Simulation summary

Q: What does r2SCAN give for Ba<sub>3</sub>(BO<sub>3</sub>)As (space group P6<sub>3</sub>/mmc, hexagonal)?
A: The volume per atom is 23.1 Å3/atom.
In the lab, it shows a volume of 22.50 Å³/atom (diffraction).

Q: What does r2SCAN+rVV10 give for Tl<sub>3</sub>NbO<sub>4</sub> (space group P-3, trigonal)?
A: The pressure coefficient of the mean refractive index is 157.81 10⁻³ per GPa, the maximum stress-optic constant C is 34.8 per TPa, the maximum acousto-optical figure of merit n⁶p²/(ρv³) for longitudinal sound waves is 407.89 10⁻¹⁵ s³/kg and the highest value of the Brillouin figure n⁷p²/(ρv) is 1616.6 10⁻⁹ m² s/kg.

Task: estimate the PBEsol result for LiAgAu<sub>2</sub> (space group P4/mmm, tetragonal).
Answer: volume per atom 15.8 Å3/atom

Task: estimate the r2SCAN result for PtBeSi (space group Pnma, orthorhombic).
Answer: theoretical bandgap energy 0.00 eV

Q: What does optB86b-vdW give for NaPa<sub>3</sub>O<sub>8</sub> (space group R-3m, rhombohedral)?
A: The net magnetic moment μ is 0.00 Bohr magnetons per atom.

Q: What does r2SCAN give for MgBe<sub>2</sub>B<sub>2</sub>C (space group I4/mmm, tetragonal)?
A: The volume per atom is 9.3 Å3/atom.

Q: What does r2SCAN+D4 give for Ge<sub>2</sub>As<sub>2</sub>Te<sub>5</sub> (space group P-3m1, trigonal)?
A: The theoretical Kane energy at the minimum direct band gap is 3.33 eV and the theoretical absorption onset relative to the band gap is 0.15 eV.

Task: estimate the r2SCAN result for BaRh (space group Cmcm).
Answer: formation energy per atom -0.22 eV atom⁻¹

Task: estimate the r2SCAN result for K<sub>2</sub>SCl<sub>6</sub> (space group Fm-3m, cubic).
Answer: net magnetic moment μ 0.00 Bohr magnetons per atom

Q: What does PBEsol, Reuss's bound at 300 K give for Be<sub>4</sub>B (space group P4/nmm, tetragonal)?
A: The Reuss-averaged bulk modulus at 300 K (PBEsol) is 132 GPa.
Experimentally, it has a bulk modulus of 132 GPa (ceramic, contains BeO and BeB2 impurities, some porosity).

Task: estimate the PBEsol result for ThPaPt<sub>2</sub> (space group P2<sub>1</sub>/c, monoclinic).
Answer: net magnetic moment μ 0.00 Bohr magnetons per atom

Q: What does HSE06 give for Cu2GaBSe4 (space group I-4)?
A: The theoretical bandgap energy is 2.11 eV.

Q: What does PBEsol give for SrNiCuSi (space group R3m, rhombohedral) (wavelength: 633, thickness: 10)?
A: The smallest principal plasma frequency ħω_p is 2.05 eV, the reflectivity at 633 nm is 55 %, the quasi-static Q<sub>LSPR</sub> (−ε<sub>1</sub>/ε<sub>2</sub>) at 633 nm is 0.40, the CIELAB L* is 75, the a* value is 2 and the colour coordinate b* is 4.

Q: What does r2SCAN+rVV10 give for BaSrTiO<sub>4</sub> (space group I4mm, tetragonal)?
A: The volume per atom is 14.3 Å3/atom.

Task: estimate the r2SCAN+rVV10 result for Ba2ScPaO6 (space group Fm-3m).
Answer: volume per atom 15.5 Å3/atom

Q: What does r2SCAN give for MgPd<sub>6</sub>SnB (space group F-43m, cubic)?
A: The density ρ is 9.82 g/cm^3, the energy relative to competing phases is -9 meV per atom, the energy of cohesion is 4.50 eV atom⁻¹ and the total DOS at the Fermi energy is 0.48 per eV per atom.

Q: What does r2SCAN+rVV10 give for CsTh<sub>2</sub>S<sub>6</sub> (space group Immm, orthorhombic)?
A: The net magnetic moment μ is 0.00 Bohr magnetons per atom.

Q: What does DD-r2SCANH with spin-orbit coupling give for HgAsO<sub>3</sub> (space group P-31m, trigonal)?
A: The theoretical bandgap energy is 3.42 eV.

Task: estimate the r2SCAN result for La<sub>3</sub>V<sub>2</sub>N<sub>6</sub> (space group I4/mmm, tetragonal).
Answer: minimum over directions of the r2SCAN phonon-limited resistivity ρ at 300 K 49.58 μΩ-cm, r2SCAN electrical resistivity anisotropy ratio (max/min) 20.16, r2SCAN electron-phonon resistivity at 77 K in the Ziman approximation 6.42 μΩ-cm, temperature coefficient of resistivity (TCR) due to electron-phonon scattering at 300 K, calculated with r2SCAN 0.437 % per K, Drude mean free time of electrons at 300 K from the r2SCAN functional 10.0 fs and unscreened plasma frequency ω<sub>p</sub> from the r²SCAN functional 2.60 eV

Task: estimate the r2SCAN result for Na<sub>2</sub>Zr(BO<sub>3</sub>)<sub>2</sub> (space group R-3, rhombohedral).
Answer: net magnetic moment μ 0.00 Bohr magnetons per atom

Task: estimate the PBEsol with the coupling to phonons result for BiPdTe (space group P-3m1, trigonal).
Answer: Sommerfeld coefficient 4.97 mJ/(mol K²)

Task: estimate the r2SCAN result for Hg<sub>2</sub>As<sub>3</sub>I (space group C2/c, monoclinic).
Answer: ε<sub>∞</sub> 13.54

Task: estimate the r2SCAN result for Li<sub>2</sub>Pb (space group I4/mmm, tetragonal).
Answer: formation energy per atom -0.37 eV atom⁻¹

Task: estimate the r2SCAN+rVV10 result for SnICl<sub>2</sub> (space group P-1, triclinic) (window: 150 450).
Answer: position of the strongest Raman peak between 150 and 450 cm⁻¹ 197 cm^-1, differential Raman cross-section per unit volume of the most intense peak between 150 and 450 cm⁻¹ 2595.9 10⁻⁹ per cm and steradian, total Raman scattering efficiency in the 150–450 cm⁻¹ range (excluding LO modes) 3139.7 10⁻⁹ per cm and steradian, Raman peak area ratio A(strongest, 150–450 cm⁻¹)/A(total above 50 cm⁻¹) for non-LO modes 53 % and highest zone-centre vibrational wavenumber neglecting the longitudinal-optical shift 229 cm^-1

Task: estimate the r2SCAN+rVV10 result for Cs<sub>2</sub>ZnBrF<sub>3</sub> (space group P4mm, tetragonal).
Answer: formation energy per atom -2.53 eV atom⁻¹

Task: estimate the r2SCAN+rVV10 result for Sr<sub>3</sub>Mg<sub>5</sub>BeN<sub>6</sub> (space group Cmc2<sub>1</sub>, orthorhombic).
Answer: m<sub>h</sub>* along the heaviest direction 3.82 m0, splitting between the top two valence bands at the VBM 0.14 eV, closest approach in energy of the next band to the lowest conduction band in the vicinity of the CBM 1.16 eV, smallest energy separation to the next band among states near the valence band maximum 0.00 eV, splitting between the spin-up and spin-down conduction band minima 0.00 eV and energy separation between the VBM and the opposite-spin valence band edge 0.00 eV

Task: estimate the a learned potential, Reuss's bound at 300 K, on a structure that the potential relaxed and DFT didn't result for MgTcP (space group P4/nmm).
Answer: Reuss bulk modulus at 300 K from a machine-learning interatomic potential 129.3 GPa

Task: estimate the r2SCAN result for LiScAuAl (space group F-43m, cubic).
Answer: volume per atom 16.4 Å3/atom

Task: estimate the r2SCAN+rVV10 result for SrGaSi (space group P-6m2, hexagonal).
Answer: formation energy per atom -0.57 eV atom⁻¹

Task: estimate the PBEsol result for Mn<sub>8</sub>Be<sub>3</sub>B<sub>6</sub> (space group Cmmm, orthorhombic).
Answer: mean linear thermal expansion coefficient at 300 K (full QHA, PBEsol) 6.8 ×10⁻⁶ K⁻¹ and fraction of the positive contribution to thermal expansion canceled by modes with negative Grüneisen parameters at 300 K (PBEsol) 0.0 %

Q: What does r2SCAN give for Sr<sub>3</sub>PbS<sub>4</sub> (space group I4/mmm, tetragonal)?
A: The density ρ is 4.54 g/cm^3, the energy relative to competing phases is 0 meV per atom and the energy of cohesion is 4.52 eV atom⁻¹.

Q: What does HSE06 give for CdZnGe<sub>2</sub>P<sub>4</sub> (space group I-4, tetragonal)?
A: The theoretical bandgap energy is 1.86 eV.